- CaY2Te2Se2 (#10): DFT-PBEsol computed VBM–CBM gap 0.8 eV
- KRbSn2O3 (#166): r2SCAN+D3(BJ) computed VBM–CBM gap 1.2 eV
- TaRhS4, atomically thin sheet: RPBE computed VBM–CBM gap 0.5 eV
- Pb2TeS (#123): rSCAN computed VBM–CBM gap 0.3 eV
- MgZnO2 (Pmc21), (010) surface, 5.7 Å film: DFT (LDA) computed VBM–CBM gap 2.2 eV; vs experiment: MgZnO2 (alloy, P63mc): band gap = 4.5 eV (film)
- W2MoS4Se2 (#8), atomically thin sheet, N = 2 layers: GLLB-SC computed VBM–CBM gap 1.8 eV
- SnPtS2Se2 (#10), atomically thin sheet, N = 2 layers: rev-vdW-DF2 computed VBM–CBM gap 0.7 eV
- Si3C2Ge (#5): DFT-PBE computed VBM–CBM gap 0.0 eV
- 3C-Ag (111) surface, 12.0 Å thick film: DFT-r2SCAN computed VBM–CBM gap 0.0 eV; vs experiment: bulk Ag (Fm-3m): band gap = 0 eV (a metal, no gap)
- AgLiS (#63): PBE0@PBE computed VBM–CBM gap 3.0 eV
- Sn2S3Se (#44): LAK computed VBM–CBM gap 1.2 eV
- diamond cubic Si (111) surface, 6.3 Å thick hydrogen-passivated film: DFT (LDA) computed VBM–CBM gap 1.3 eV; vs experiment: bulk Si (diamond structure, Fd-3m): band gap = 1.1 eV (0 K)
- Zr2TaC2N (I4/mmm): LDA (VWN) computed VBM–CBM gap 0.0 eV
- KO3Cl (Pnma): HSE06@PBE computed VBM–CBM gap 7.2 eV; vs experiment: KO3Cl (P21/m): band gap = 8.0 eV (reflection and photoemission yield spectra)
- Al3PAsSb (010) surface (#44), 4.1 Å thick film: DFT-PBE computed VBM–CBM gap 1.4 eV
- rutile HfO2 (P42/mnm), (001) surface, 4.8 Å film: HSEsol computed VBM–CBM gap 4.0 eV; vs experiment: bulk HfO2 (phase not stated): band gap = 5.9 eV
- MgCu2ZnO4 (Pmmm): DFT-HSE06 computed VBM–CBM gap 0.0 eV
- ZB GaAs: HSE06@PBE computed VBM–CBM gap 0.8 eV; vs experiment: band gap = 1.42 eV (sphalerite, 298 K)
- Cs3Rb5Pb2Cl12 (#155): HSE06@PBE computed VBM–CBM gap 5.4 eV
- ZrSn2GeO8 (#82): DFT-PBEsol computed VBM–CBM gap 2.2 eV
- Sb2Se2Te (R3m), sheet, 1 layer: PBE+D3(BJ) computed VBM–CBM gap 0.8 eV
- Ge2Si3 (001) surface (#12), 5.3 Å thick hydrogen-passivated film: GLLB-SC computed VBM–CBM gap 3.3 eV
- ZnGe2O5 (#63): DFT-PBE computed VBM–CBM gap 1.2 eV
- Ga2SeS (#156), atomically thin sheet, 1L: PBE+D3(BJ) computed VBM–CBM gap 2.2 eV